Calculated properties

rhombohedral Sb₂Te₃, Mg_Sb defect, 12.5% Mg-doped by r²SCAN+D3(BJ) => unit-cell edge length a 4.243 Å, cell parameter along the c axis 30.62 Å, ⟨d_NN⟩ (dopant site, 6-fold coordination) 2.975 Å, relative change in mean atomic volume -2.685 %
chalcopyrite CdGeAs2 (I-42d), (110) surface, 8.4 Å film by DFT-r2SCAN => ionization potential (IP) 5.21 eV
rhombohedral Hf₂CH (R3̄m) by DFT-PBEsol => unit-cell edge length a 3.270 Å, cell parameter along the c axis 15.45 Å
BiSc3Se2TeS3, sheet by DFT (LDA) (remark: doubtful: it includes the strain energy of another functional's geometry) => ΔE_mix vs. isostructural 2D BiSc₃Se₂Te₄ and 2D BiSc₃Se₂S₄ -5.722 meV per atom
monoclinic AlCl₃ (C2/m), sheet, 2-layer slab by PBE+D3(BJ) => CBM depth below vacuum 2.50 eV
monoclinic MoW₆(110) (C2/m), 13.0 Å thick film by DFT-PBEsol => DOS near E_F (about ±0.2 eV) 0.671 states/eV per atom
orthorhombic NiGe by DFT-PBE => DOS near E_F (about ±0.2 eV) 0.302 states/eV per atom
PbSnI6 (R3), sheet, 1 layer by DFT (LDA) => ionization potential (IP) 6.39 eV
rhombohedral Bi2Se3 (R-3m) by r²SCAN+D3(BJ) (remark: doubtful: it includes the strain energy of another functional's geometry) => ΔH_f -0.44 eV/atom [measured: formation enthalpy -139.95 kJ/mol]
orthorhombic WIrO₅ (Amm2) by DFT-PBEsol => DOS near E_F (about ±0.2 eV) 0.247 states/eV per atom
orthorhombic IrNbSi (Pnma) by DFT-PBEsol => atomic volume 14.6 Å^3/atom [measured: volume 14.76 Å³/atom (diffraction)]
tetragonal Hf₄CP₄(100) (I4/mmm), 9.1 Å thick film by DFT-PBE => ionization potential (IP) 4.57 eV
monoclinic MoZrSe₂Te₂ (Pm) by DFT (LDA) => DOS near E_F (about ±0.2 eV) 0.570 states/eV per atom
cubic ordered Cd₀.₂₅Hg₀.₇₅Se (P4̄3m) by Stillinger-Weber (force field) => polycrystalline P-wave velocity 3.256 km s⁻¹, polycrystalline transverse sound velocity 1.683 km s⁻¹, θ_D^el 184.6 K
monoclinic Lu₂Y₂S₃O₃ (C2) by DFT-r2SCAN (remark: doubtful: the cell and its end members may not have kept one structure) => ΔH_mix relative to YLuO₃ (R32) and YLuS₃ (R32) 137.7 meV per atom
SrPbCl4 (R-3m), (11-20) surface, 10.0 Å film by DFT-PBEsol => CBM depth below vacuum 2.84 eV
monoclinic MnCdCl₄ (C2/m), sheet, 2-layer slab by DFT-HSE06 => maximum local spin moment 4.578 Bohr magnetons
TaNbC2 (P-6m2), (11-20) surface, 7.3 Å film by DFT-r2SCAN => DOS near E_F (about ±0.2 eV) 0.449 states/eV per atom
Ti2CN (P-3m1), (10-10) surface, 10.4 Å film by DFT-PBE => DOS near E_F (about ±0.2 eV) 0.575 states/eV per atom
tetragonal GaBP₂(100) (P4̄m2), 15.8 Å thick film by r²SCAN+rVV10 => CBM depth below vacuum 4.65 eV
orthorhombic SnGeSi₄ (C222₁) by GFN1-xTB (tight binding) => atomic volume 23.7 Å^3/atom
rhombohedral Pb₃Ba(0001) (R3̄m), 14.2 Å thick film by PBE+D3(BJ) (remark: doubtful: it includes the strain energy of another functional's geometry) => surface formation energy 0.61 J/m2
orthorhombic Al₉Nb₂Ta(001) (Immm), 5.7 Å thick film by DFT-PBEsol => surface formation energy 2.16 J/m2
rhombohedral SnPbSTe(112̄0) (R3m), 6.5 Å thick film by PW91 (remark: doubtful: it includes the strain energy of another functional's geometry) => surface formation energy 0.34 J/m2